Calculated properties

Task: estimate the GGA-PBEsol result for SnSi₂Ge₃ [Imm2, no. 44].
Answer: polycrystalline transverse sound velocity 3.183 km s⁻¹ and Debye temperature from elastic wave velocities 366.4 K

Task: estimate the GGA-PBE result for NiPd [R-3m] (remark: doubtful).
Answer: spin polarisation near the Fermi level -76.69 %

Q: What does r²SCAN give for Ga4Al2N3As3 [P3m1] (-1% biaxial strain in the (0001) plane)?
A: The lattice strain perpendicular to the (0001) planes is 0.667 %.

Q: What does GGA-PBEsol give for NbCuO₃ [Cmcm, no. 63]?
A: The computed minimum direct band gap is 0.183 eV.
Measurements on NbCuO3 (C2/m) find a smallest direct gap of 2.09 eV (powder, diffuse reflectance).

Task: estimate the GGA-PBE result for Co₃Nb₂Ge [P6₃/mmc, no. 194].
Answer: E_form -0.31 eV per atom

Task: estimate the SevenNet-l3i5 (machine-learned potential) result for a two-dimensional structure of AlLiCl₄ (remark: without LO-TO splitting).
Answer: highest Γ-point phonon frequency 449 cm^-1

Q: What does GGA-PBEsol give for Hf₃SiO₈ [Immm, no. 71]?
A: The harmonic average of the effective mass of holes over crystal directions is 1.711 m_0.

Task: estimate the GFN1-xTB (tight binding) result for α-Si3N4 [P31c] (-1.2% uniaxial strain along [0001]).
Answer: E_strain 1.379 meV per atom and stress along the uniaxial loading direction (positive for tension) -3.305 GPa